DFT results

compound & symmetry & measured & theory & incompressibility [GPa] \\
\hline
orthorhombic AsGaMgO & Pca2$_{1}$, #29 & - & MACE-MPA-0 (machine-learned potential) & 69 \\
SrCa2Ga3 & P4/mmm & - & PET-OMAD-S (machine-learned potential) & 35 \\
tetragonal FeNi$_{4}$Pt$_{4}$ & I4/mmm, #139 & - & MACE-MPA-0 (machine-learned potential) & 226 \\
RbNaMg2As2 & P4mm & - & PET-OMat-S (machine-learned potential) & 18 \\
tetragonal SeTe$_{4}$Zn$_{5}$ & I$\bar{4}$m2, #119 & - & DFT-PBEsol & 53 \\
monoclinic IrP$_{2}$RhS$_{2}$ & P2$_{1}$, #4 & - & DFT-PBEsol & 199 \\
tetragonal Al$_{2}$GaInSb$_{4}$ & P$\bar{4}$2m, #111 & - & PET-OMat-S+D3(BJ) (machine-learned potential) & 48 \\
orthorhombic Al$_{2}$GaNiRh$_{2}$Ti$_{3}$ & Amm2, #38 & - & DFT-PBEsol & 170 \\
ScPtAu & I4mm & - & PET-OMat-S (machine-learned potential) & 126 \\
tetragonal Ru$_{2}$TaZr & P4/mmm, #123 & - & DFT-PBEsol & 223 \\
LaRh2B2N & I4/mmm & - & MACE-MPA-0 (machine-learned potential) & 198 \\
tetragonal Al$_{3}$CuP$_{2}$Se$_{2}$ & P$\bar{4}$m2, #115 & - & PET-OMAD-S (machine-learned potential) & 77 \\
orthorhombic AsCuKNa & Ama2, #40 & - & PET-OMat-S (machine-learned potential) & 25 \\
tetragonal InTa$_{3}$ & P4/mmm, #123 & - & DFT-HSE06 & 171 \\
tetragonal Ag$_{2}$CuTe$_{4}$V & P$\bar{4}$2m, #111 & - & DFT (LDA) & 30 \\
MgZnPbSnTe4 & P2/m & - & DFT-PBEsol & 50 \\
monoclinic S$_{2}$Se$_{6}$Sn$_{2}$WZr & C2/m, #12 & - & DFT-PBEsol & 31 \\
tetragonal AgCuSn & I4/mmm, #139 & - & PET-OMAD-S (machine-learned potential) & 88 \\
rhombohedral LiO$_{6}$Pb$_{2}$Sc & R3, #146 & - & MACE-MPA-0 (machine-learned potential) & 89 \\
tetragonal Cd$_{4}$STe$_{3}$ & I$\bar{4}$2m, #121 & - & Stillinger-Weber (force field) & 47 \\
trigonal CO$_{2}$V$_{6}$ & P$\bar{3}$1m, #162 & - & MACE-MPA-0 (machine-learned potential) & 132 \\
tetragonal Fe$_{2}$IrZn & P4/mmm, #123 & - & DFT-PBEsol & 207 \\
tetragonal Al$_{3}$Ga$_{3}$Ni$_{2}$Ru$_{4}$ & I4/mmm, #139 & - & PET-OMat-S (machine-learned potential) & 177 \\
tetragonal AgAlGa$_{4}$S$_{8}$ & P$\bar{4}$2m, #111 & - & SevenNet-l3i5+D3(BJ) (machine-learned potential) & 42 \\
trigonal Ca$_{2}$N$_{2}$Sr & P$\bar{3}$m1, #164 & - & SevenNet-0 (machine-learned potential) & 72 \\
trigonal Pt$_{2}$SSe$_{5}$Ti & P3m1, #156 & - & rVV10 & 47 \\
cubic In$_{2}$Ni & Fm$\bar{3}$m, #225 & - & DFT-PBEsol & 94 \\
orthorhombic GeHfO$_{4}$ & Pmn2$_{1}$, #31 & GeHfO4 (I41/a): bulk modulus 242 GPa (high-pressure angle-dispersive powder X-ray diffraction) & PET-OMat-S (machine-learned potential) & 207 \\
orthorhombic Co$_{2}$GeSiY$_{2}$ & Imma, #74 & - & DFT-HSE06 & 96 \\
rhombohedral Cl$_{6}$In$_{2}$NaY & R3, #146 & - & PET-MAD-S 1.6 (machine-learned potential) & 17 \\
tetragonal BC$_{2}$Zn$_{2}$ & I4/mmm, #139 & - & PET-OMat-S (machine-learned potential) & 129 \\
tetragonal Cu$_{5}$Fe$_{4}$ & I4/mmm, #139 & - & DFT-r2SCAN & 155 \\